{"formula": "tetragonal ScIr2Co", "sg": "P4/mmm, #123", "xc": "PBEsol", "density of states within about 0.2 eV of the Fermi energy [states/eV per atom]": 1.158, "Fermi-surface average of vF [10⁵ m/s]": 3.343, "near-EF spin polarization [%]": -18.82, "largest on-site spin moment [μ_B]": 0.552}
{"formula": "monoclinic CrHf2NbN4", "sg": "C2/m, #12", "xc": "BLYP", "remark": "doubtful: it includes the strain energy of another functional's geometry", "formation enthalpy [eV atom⁻¹]": -1.3}
{"formula": "trigonal Pb3Au2Hg2Sb4", "sg": "P-3m1, #164", "xc": "HSE06", "theoretical VBM–CBM gap [eV]": 0.0}
{"formula": "cubic LiRuNiGa", "sg": "F-43m, #216", "xc": "PBEsol", "average volume per atom [Å^3/atom]": 12}
{"formula": "cubic Ti3Ir", "sg": "Fm-3m, #225", "xc": "SevenNet-0 (machine-learned potential)", "remark": "not the ground state", "formation enthalpy [eV atom⁻¹]": -0.5}
{"formula": "GeAsSe", "sg": "Pnna", "case": "+4.5% uniaxial strain along [100]", "xc": "rev-vdW-DF2", "average volume per atom [Å^3/atom]": 26, "observed": "unstrained GeAsSe (Pnna): volume 24.94 Å³/atom (diffraction)"}
{"formula": "monoclinic WV2SnS8", "sg": "P2/m, #10", "xc": "LDA", "density of states within about 0.4 eV of the Fermi energy [states/eV per atom]": 0.673, "near-EF spin polarization [%]": 25.69, "largest on-site spin moment [μ_B]": 1.006}
{"formula": "In2PbZrO6", "sg": "R3", "xc": "LDA", "theoretical VBM–CBM gap [eV]": 2.3}
{"formula": "tetragonal ZrNi2Sb2", "sg": "I4/mmm, #139", "xc": "LDA", "density of states within about 0.2 eV of the Fermi energy [states/eV per atom]": 0.508}
{"formula": "orthorhombic EuPtAl2", "sg": "Cmcm, #63", "xc": "HSE06", "theoretical VBM–CBM gap [eV]": 0.0}
{"formula": "monoclinic Bi2Sb2Te3S3", "sg": "Pm, #6", "xc": "r2SCAN+D3(BJ)", "remark": "doubtful: the gap is so narrow that the bands may be inverted", "electron effective mass [m0]": 0.16}
{"formula": "rhombohedral Ti5Ga2N3", "sg": "R-3m, #166", "case": "at p = 6 GPa", "xc": "PET-OMat-S (machine-learned potential)", "average volume per atom [Å^3/atom]": 12}
{"formula": "MgCdZn2O4", "sg": "Pm", "case": "+2% biaxial strain in the (010) plane, other dimensions held", "xc": "r2SCAN", "theoretical minimum vertical band gap [eV]": 1.188}
{"formula": "WS2", "case": "sheet, -0.5% biaxial strain in its plane", "xc": "PET-OMat-S (machine-learned potential)", "remark": "without LO-TO splitting", "highest Γ-point phonon frequency [cm-1]": 428}
{"formula": "Mg2RuH6", "sg": "Fm-3m", "case": "+2% uniaxial strain along [111]", "xc": "LDA", "electron effective mass [m0]": 0.70}
{"formula": "trigonal RuCo2NiAl2", "sg": "P3m1, #156", "case": "at p = 2.5 GPa", "xc": "HSE06", "theoretical VBM–CBM gap [eV]": 0.0}